First-principles data

At the r2SCAN level, Pu4As3P in Pm-3m, No. 221 shows an atomic volume of 25.0 Å³/atom.
At the LDA level, PdAuAg2 in P-3m1, No. 164 shows an atomic volume of 18.8 Å³/atom.
At the PBEsol level, W2CoPtNi2 in P4mm, No. 99 shows an atomic volume of 12.9 Å³/atom.
According to PBEsol, WO2 in Fm-3m, No. 225 has an atomic volume of 9.8 Å³/atom. As measured, WO2 (P21/c) has a volume of 11.09 Å³/atom (diffraction).
At the MS1 level, Hf6CrSn2 in P-62m, No. 189 ((10-10) in-plane biaxial strain of +3.6%) shows an atomic volume of 21.2 Å³/atom.
At the r2SCAN level, Li2Ta2Se3S in P3m1, No. 156 shows an atomic volume of 17.5 Å³/atom.
According to r²SCAN+rVV10, CO2 in Pbcn, No. 60 (at 1.5 GPa) has an atomic volume of 12.1 Å³/atom. As measured, CO2 (Pa-3) at ambient pressure has a volume of 14.82 Å³/atom (150 K, diffraction).
According to rVV10, HgVS2 in Pmc21, No. 26 ((100)-layered antiferromagnetic order) has an atomic volume of 20.5 Å³/atom.
At the MACE-MPA-0 (machine-learned potential) level, LiNbO3-type TiNiO3 (remark: not the ground state) shows an atomic volume of 10.5 Å³/atom. Experiment gives TiNiO3 (R-3) a volume of 10.11 Å³/atom (diffraction).
At the r2SCAN level, RbLi3S2 in C2/m (+0.75% biaxial strain in the (100) plane) shows an atomic volume of 20.8 Å³/atom.
According to r2SCAN, Co4Fe3Ni in P-4m2, No. 115 (at 12 GPa) has an atomic volume of 10.6 Å³/atom.
According to PBEsol, MgZnSe2 in P3m1 has an atomic volume of 24.3 Å³/atom.
At the PBEsol level, SnPtS2Te2 in Imm2, No. 44 (+1% strain applied along the [010] axis) shows an atomic volume of 25.8 Å³/atom.
According to rev-vdW-DF2, In5GaSe6 in Cm, No. 8 ((001) in-plane biaxial strain of +1%) has an atomic volume of 29.4 Å³/atom.
At the PET-OMat-S (machine-learned potential) level, CoAg7 in Fm-3m, No. 225 (remark: not the ground state) shows an atomic volume of 17.1 Å³/atom.
At the rMS-RPBEl level, Y2Pt3Pd3 in Pmmm, No. 47 ((001) in-plane biaxial strain of +1%) shows an atomic volume of 17.2 Å³/atom.